Calculated properties

With GGA-PBEsol, we obtain for Pb4As [I4/mmm] a mean density of states in a window of roughly ±0.2 eV centred on E_F of 0.499 states/eV per atom.
With HSE06@PBE, we obtain for Zn2SSe [P3m1] a computed minimum direct band gap of 2.402 eV.
With PET-OMat-S (machine-learned potential), we obtain for stishovite (SiO2) a mean atomic volume of 8 Å³ per atom. In the lab, SiO2 (P42/mnm) shows a volume of 7.75 Å³/atom (diffraction).
Calculations on SbTiO3 [R3m] with AM05 yield a net magnetic moment μ of 0.2 μ_B/atom.
Calculations on defect pyrochlore RbNiCrF6 [Imma] with r²SCAN yield a net magnetic moment μ of 0.0 μ_B/atom.
Calculations on ZrTi3Si2Ge2 [Pmm2] with optB88-vdW yield a mean density of states in a window of roughly ±0.2 eV centred on E_F of 0.462 states/eV per atom.
Calculations on TiMo [Pm-3m] with MS2 yield a ΔH_f of 0.0 eV per atom.
With r²SCAN, we obtain for α-V2O5 (+1.5% biaxial strain in the (100) plane) an a-axis lattice constant of 3.515 Å, a b-axis lattice constant of 11.76 Å, a c-axis lattice parameter of 4.337 Å, a theoretical density of 3.369 g/cm3, a mean NN distance of 1.696 Å and a minimum distance from O to its nearest neighbors of 1.590 Å. In the lab, V2O5 (Pmmn) shows a = 11.493, b = 3.562, c = 4.369 Å (powder X-ray diffraction, on the paper's own axes). In the lab, unstrained V2O5 (rhombic, Pmmn) shows a density of 3.357 g/cm³ (291 K).
Calculations on InGa3Al2N6 [P3m1] (-2.25% biaxial strain in the (0001) plane) with PET-OMAD-S+D3(BJ) (machine-learned potential) yield an E_strained − E_unstrained of 14.79 meV atom⁻¹ and an avg. in-plane stress (+ = tension) of -9.465 GPa.
Calculations on Eu3Ru2Ge3 [Cmcm] with PBE+U yield a ΔH_f of -0.4 eV per atom.
Calculations on RbN3 [P4/mmm] with HSE06@PBE yield a computed bandgap of 5.0 eV.
Calculations on Ba3Cr2O7 [Cmce] with PBE+U yield a computed E_CBM − E_VBM over the mesh k-points only (may exceed the true E_g, taken as 0 if below 0.1 eV) of 1.06 eV.
With GGA-PBEsol, we obtain for Fe [Fm-3m] a theoretical density of 9.368 g/cm3, a mean NN distance of 2.410 Å, an a-axis lattice constant of 3.408 Å and a ⟨d⟩ from the Fe site to its 12 NNs of 2.410 Å. In the lab, Fe (Fm-3m) shows a = 3.591 Å (γ, fcc, 295 K). In the lab, Fe (Im-3m) shows a density of 7.874 g/cm³ (at STP).
Calculations on Ru3Ni [Cmc21] (-3% uniaxial strain along [001]) with r2SCAN+rVV10 yield a mean density of states in a window of roughly ±0.2 eV centred on E_F of 1.010 states/eV per atom.
With GGA-PBEsol, we obtain for HfSiCSn [P3m1] a ΔH_f of 0.7 eV per atom.
Calculations on KMo2Mn2O10 [C2/m] with r²SCAN yield a maximum local spin moment of 3.610 Bohr magnetons.
Calculations on SrTiN2 [P4/nmm] (at 20 GPa) with GW (G₀W₀@PBE) yield a computed minimum direct band gap of 1.651 eV. Experiment gives SrTiN2 (P4/nmm) at ambient pressure a band gap of 1.63 eV (polycrystal, optical absorption edge).
With GGA-PBEsol, we obtain for TiRuNi2Si8 [Cmmm] (at 16 GPa) a mean atomic volume of 13 Å³ per atom.
With PET-OMat-S (machine-learned potential), we obtain for ordered AlSb0.5As0.5 [P-4m2] a mean atomic volume of 27 Å³ per atom.
With GGA-PBE, we obtain for Ge2TeSe [R3m] (-3% biaxial strain in the (0001) plane) (remark: doubtful: the gap is so narrow that the bands may be crossed or inverted) a computed bandgap of 0.1 eV.
Calculations on RuCo [R-3m] with vdW-DF2 (remark: not the ground state; doubtful: it includes the strain energy of another functional's geometry) yield a ΔH_f of 0.3 eV per atom.
Calculations on Fe3NiB4 [Cm] with MACE-MPA-0 (machine-learned potential) (remark: without LO-TO splitting) yield a highest-frequency Γ mode without LO–TO splitting of 685 cm^-1.
Calculations on Ni3Ru4 [C2/m] with GGA-PBE yield a ΔH_f of 0.1 eV per atom.
With GGA-PBEsol, we obtain for W3Mo [Cmmm] an a-axis lattice constant of 3.145 Å, a b-axis lattice constant of 4.454 Å, a c-axis lattice parameter of 8.927 Å, a theoretical density of 17.20 g/cm3 and a mean NN distance of 2.725 Å.